Calculated properties

| Formula | Space group | Case | Method | Remark | Calculated band gap [eV] | measured |
|---|---|---|---|---|---|---|
| ScAlN2 | C2/m | - | r2SCAN0 | - | 2.9 | - |
| ordered Mg₁.₅Zn₀.₅SnO₃ | P4mm | under an applied pressure of 6 GPa | DD-r2SCANH | - | 2.9 | - |
| K2NiF4-type Ca₂SiO₄ | - | under an applied pressure of 8 GPa | GGA-PBEsol | - | 4.2 | - |
| SeOCl₂ | P2₁/m | under an applied pressure of 0.5 GPa | HSEsol | - | 3.8 | - |
| PtPd₃P | C2/m | (001)-plane biaxial strain: -1% | HSE | - | 0.0 | - |
| KBa₂O₆Br | R3̄ | - | r2SCAN50 | - | 7.3 | - |
| Zn5HgSSe5 | R3 | - | r²SCAN | - | 1.4 | - |
| NaZrPO₅ | C2/c | - | PBEsol+U | - | 4.0 | - |
| Pb₃Sn₂Se₅ | I4/mmm | (001)-plane biaxial strain: +0.5% | GGA-PBEsol | - | 0.0 | - |
| Cu₂CdSiS₃Te | Cm | - | B3LYP | - | 2.1 | - |
| Pt4Ni | I4/mmm | - | HISS | - | 0.0 | - |
| Fe2Te3O12 | P21/c | - | GGA-PBEsol | not the ground state | 0.4 | - |
| Hf3SnSe7Te | P3m1 | +2.4% biaxial strain in the (0001) plane, other dimensions held | LAK | - | 0.0 | - |
| ordered Hf₀.₅Zr₀.₅V₃Ge₂ | Amm2 | - | HSE | - | 0.0 | - |
| TiCo4Pt | F-43m | -0.5% biaxial strain in the (111) plane | GGA-PBEsol | - | 0.0 | - |
| MnAlB | C2/m | +1.2% biaxial strain in the (001) plane | PBEsol+DMFT | - | 0.0 | - |
| MnFe₄Pt₃ | Pm | (001)-plane biaxial strain: -1% | HSE | - | 0.0 | - |
| Zr3Pt2NiGe3 | P3m1 | - | r²SCAN | - | 1.0 | - |
| ordered Mg₀.₂₅Cd₀.₂₅Hg₀.₅Se | P3m1 | ordered P3m1 structure with 30% unlike-atom pairs | WC | - | 0.0 | - |
| Mn₂Fe₃Al₄ | P3̄m1 | under an applied pressure of 4 GPa | HSE | doubtful | 0.0 | - |
| Mg₆Ni₂Ag | P3̄m1 | in the unit cell of Mg₆Ir₂Ag | HSE12s | - | 0.0 | - |
| MgGeO₃ | Pbca | - | HSE | - | 5.0 | optical gap = 5.68 eV (polycrystal, 295 K, diffuse reflectance) |
| BaSr₂Ca₃O₆ | C2 | - | HSE | - | 4.1 | - |
| Li₂GeO₃ | Cc | - | GGA-PBEsol | - | 3.4 | Li2GeO3 (Cmc21): optical gap = 6.0 eV |
| Hg₂Be₃S₄Se | I4̄m2 | - | MGGAC | - | 2.4 | - |
| GdSCl | P4/nmm | - | B3PW91 | - | 2.3 | - |
| Zr₄HfSiN₂ | P6̄m2 | in the unit cell of Ti₄HfSiN₂ | HSE12s | - | 0.0 | - |
| RePt₆Zn | P4/mmm | - | LDA+SOC | - | 0.0 | - |
| LaLu₂TaO₇ | Cmcm | (001)-plane biaxial strain: -0.75% | GGA-PBEsol | - | 3.4 | - |
| ordered SnS₀.₂SeTe₀.₈ | P3m1 | (0001) biaxial strain, ε∥ = +2%, ε⊥ = 0 | LDA | - | 0.0 | - |
| Mn₃Fe₃Pt₂Ni₂ | P4mm | under an applied pressure of 1.5 GPa | GAM | - | 0.0 | - |
| Mg₃Al₂O₆ | R3m | - | r²SCAN | - | 4.5 | - |